LDA gives a two-dimensional crystal of NiPS3 (C2/m, No. 12) (1L nanosheet) (remark: not the ground state) a theoretical E_g of 0.0 eV. Measurements on NiPS3 (C2/m) find an optical gap of 1.42 eV (nanostructure, 17 layers, absorbance onset).
SCAN gives Mo6CoIr (Pm-3) a theoretical E_g of 0.0 eV.
HSE06@PBE predicts that the (100) surface of CsAuO (Cmcm) (11.6 Å film) has a theoretical E_g of 2.2 eV.
MS2 gives a (001) slab of scheelite-type RbTcO4 (13.1 Å thick layer) a theoretical E_g of 3.8 eV.
PBE+D3(BJ) predicts that a two-dimensional crystal of InGaSSe (R3m, No. 160) (3L) has a theoretical E_g of 0.8 eV.
PBE predicts that a (110) slab of roquesite (CuInS2) (5.9 Å thick layer) has a theoretical E_g of 0.9 eV. In experiments on bulk CuInS2 (chalcopyrite, I-42d), the band gap is 1.55 eV (single crystal, optical absorption).
HSE06 gives BN (P-6m2) a theoretical E_g of 5.7 eV. When it is measured, the optical gap is 6.04 eV (deep-UV cryogenic micro-photoluminescence of the exciton).
PBE predicts that tetragonal AgGaS2 has a theoretical E_g of 0.8 eV. As measured, it has a band gap of 2.7 eV (300 K, thermal gap).
AM05 predicts that Tl2BiAsCl8 (Immm, No. 71) has a theoretical E_g of 1.3 eV.
PBEsol predicts that a (10-10) slab of CoSe (P6_3/mmc, No. 194) (6.2 Å thick layer) has a theoretical E_g of 0.0 eV.
HSEsol gives a two-dimensional crystal of MoSSe a theoretical E_g of 2.2 eV.
HSE06@PBE predicts that a (110) slab of LiAsSe2 (C2/m, No. 12) (16.2 Å thick layer) (remark: doubtful: the cells may differ in a second way, such as a distortion that only some of them made, so their differences needn't come from the stated change) has a theoretical E_g of 0.7 eV. Experimentally, bulk LiAsSe2 (Cc) has a band gap of 1.11 eV (powder).
HSE06@PBE predicts that a (010) slab of BeHgZnTe3 (Cm, No. 8) (6.4 Å thick layer) has a theoretical E_g of 2.3 eV.
LDA predicts that a (001) slab of Mo2C (Pbcn, No. 60) (7.8 Å thick layer) has a theoretical E_g of 0.0 eV. Experimentally, bulk Mo2C (Pbcn) has a band gap of 0 eV (a metal, no gap).
r²SCAN gives a (001) slab of rutile MgF2 (P4_2/mnm, No. 136) (10.7 Å thick layer) a theoretical E_g of 6.9 eV. As measured, bulk MgF2 (P42/mnm) has a band gap of 12.2 eV.
PBEsol gives a (001) slab of NaCl-type LiI (11.8 Å thick layer) a theoretical E_g of 4.3 eV. Experiment gives bulk LiI (Fm-3m) a band gap of 5.9 eV.
LAK gives a two-dimensional crystal of Ga2TeSe (P-3m1, No. 164) (2L) a theoretical E_g of 1.6 eV. In experiments on GaTe0.5Se0.5 (alloy, monoclinic, C2/m), the band gap is 1.8 eV (nanostructure, photoluminescence).
PBEsol gives a (110) slab of Ac (Fm-3m, No. 225) (11.7 Å thick layer) a theoretical E_g of 0.0 eV.
r2SCAN0 predicts that a two-dimensional crystal of WMoO6 (Pmn2_1, No. 31) (2L) has a theoretical E_g of 3.4 eV.
LDA predicts that a two-dimensional crystal of InTe (P6_3/mmc, No. 194) (3L) has a theoretical E_g of 0.6 eV. When InTe (P63/mmc) is measured, the band gap is 1.8 eV (film, 2 layers, scanning tunnelling spectroscopy).
PBEsol gives Al4C2SO (Pm, No. 6) (remark: doubtful: the gap is so narrow that the bands may be crossed or inverted) a theoretical E_g of 0.1 eV.
r²SCAN predicts that Cd4Se3S (P-43m) has a theoretical E_g of 1.1 eV.
HSE06@PBE predicts that AlCl3 (C2/m, No. 12) has a theoretical E_g of 6.6 eV.
PBE0@PBE gives a (0001) film of Ge3N4 (about 8 Å thick, with As for the outermost N) a theoretical E_g of 2.8 eV.
HSE06 gives the (11-20) surface of Sn2SeTe (R-3m) (6.5 Å film) (remark: doubtful: the step to a band edge, which was taken from another method's bands, may not hold here) a theoretical E_g of 0.0 eV.
r²SCAN predicts that a (110) slab of TiTaO4 (I4_1md, No. 109) (7.1 Å thick layer) has a theoretical E_g of 0.0 eV.
HSE06 gives a (010) slab of YSc2N3 (Immm, No. 71) (9.4 Å thick layer) a theoretical E_g of 1.2 eV.
r²SCAN gives a (111) slab of L12 TiNi3 (Pm-3m, No. 221) (6.2 Å thick layer) a theoretical E_g of 0.0 eV.
HSE06@PBE gives BaSrNF (R3m, No. 160) a theoretical E_g of 2.6 eV.
r²SCAN gives the (11-20) surface of GaAlNP (R3m) (3.5 Å film) a theoretical E_g of 0.9 eV.
HSE06 predicts that a (100) film of ThAgPO (about 8 Å thick (on the ordered crystal's own axes), with Hf for the outermost Th) has a theoretical E_g of 0.8 eV.
HSE06@PBE gives a two-dimensional crystal of HfZrSeS5 (Pm, No. 6) (2L) (remark: doubtful: the step to a band edge, which was taken from another method's bands, may not hold here) a theoretical E_g of 1.7 eV.